compound, symmetry, system, functional, remark, result, measured
TaNb2, Cmmm, "(010) surface, 20.8 Å film", r²SCAN, -, mean distance to the nearest neighbour 2.815 Å; distance between the film's outermost nuclei 18.49 Å; shortest distance between two atoms 2.769 Å, -
Sc₈Se, No. 189, -, GGA-PBEsol, -, density of states within about 0.4 eV of the Fermi level 1.197 states/eV per atom, -
Sc6Zn5Sn, Cmmm, "(010) surface, 21.3 Å film", mBEEF, doubtful: it includes the strain energy of another functional's geometry, surface energy 1.42 J/m2, -
calcite CaCO3, R-3c, "S substituting for O, 1 in 24", LDA, -, theoretical widest gap near the Fermi level 3.986 eV; theoretical gap between filled and empty levels 3.986 eV, -
ZrTi₃N₄, No. 139, "oxygen substituting for nitrogen (O_N) (next to 4 Ti and 2 Zr), 1 out of 16", GGA-PBEsol, -, substitution energy -1.63 eV, -
strontium disulfide(010) slab, No. 15, slab thickness = 11.2 Å, LDA, -, ionization potential 4.43 eV, -
La2RuNi3Si4, P-4m2, "neutral Si vacancy (site 1 of 3), 30-atom cell", r²SCAN, -, mean outward shift of the defect site's first shell of neighbours 0.055 Å; largest shift of a host atom 0.113 Å, -
Hf₆VC₇, No. 12, "neutral carbon vacancy (Vac_C) (site 4 of 4), relative to the pure elements, supercell of 42 atoms", PET-MAD-S 1.6 (machine-learned potential), -, formation energy 0.27 eV, -
BaPt4In6, P-6m2, "Pb substituting for In (12-fold site), 1 in 18", optB88-vdW, doubtful: it includes the strain energy of another functional's geometry, substitution energy 0.65 eV, -
IrSi, P21/c, "(010) surface, 15.9 Å film", r²SCAN, -, work function 4.75 eV, IrSi (Pnma): work function = 5.08 eV (photoemission in UHV)
aluminum monoxycarbide, No. 122, -, r²SCAN, -, electron effective mass 0.38 m_e, -
NbPdSi, Pnma, "(110) surface, 6.5 Å film", GGA-PBEsol, -, density of states within about 0.2 eV of the Fermi level 0.740 states/eV per atom, -
Li3SbNi2O6, C2/m, "(010) surface, 4.5 Å film", HSE, -, theoretical band gap 3.26 eV, -
6R-tantalum diselenide, -, "gold substituting for tantalum (Au_Ta) (site 1 of 2), 1 out of 8", vdW-DF-cx, -, density of states within about 0.4 eV of the Fermi level 0.548 states/eV per atom, -
Cs₂PbBrI₃(100) slab, No. 71, slab thickness = 8.8 Å, LDA, -, electron affinity 3.56 eV, -
Hf₂CN, No. 25, "oxygen substituting for nitrogen (O_N) (site 3 of 4), 1 out of 8", r²SCAN, -, substitution energy -1.28 eV, -
BaRh₆Si₄, No. 187, "germanium substituting for silicon (Ge_Si) (9-fold site), 1 out of 12", r²SCAN, -, density of states within about 0.4 eV of the Fermi level 0.344 states/eV per atom, -
FeGeO3 clinopyroxene, C2/c, "(001) surface, 10.0 Å film", EV93, -, ionization potential 4.11 eV, -
LaPtGe3, P2/m, -, HISS, -, theoretical band gap 0.00 eV, -
Ba₈Ir₄AlGa₃, No. 160, -, r²SCAN, -, volume 37.5 Å³/atom, -
Pd₆AuSb₂, No. 12, "neutral gold vacancy (V_Au), relative to the pure elements, supercell of 36 atoms", GGA-PBEsol, -, formation energy 0.01 eV, -
Sc₂NbSi₂, No. 127, "hafnium substituting for scandium (Hf_Sc), 1 out of 12", r2SCAN+SOC, doubtful: it includes the strain energy of another functional's geometry, substitution energy -0.37 eV, -
Ca₂Ir₂GaSi, No. 99, -, r²SCAN, -, lattice constant a 4.199 Å; lattice constant c 6.932 Å, -
Ru4Co4Au, I4/mmm, -, r²SCAN, doubtful: it includes the strain energy of another functional's geometry, energy of mixing from Ru4Au5 and Ru4Co5 in the I4/mmm structure 160.0 meV/atom, -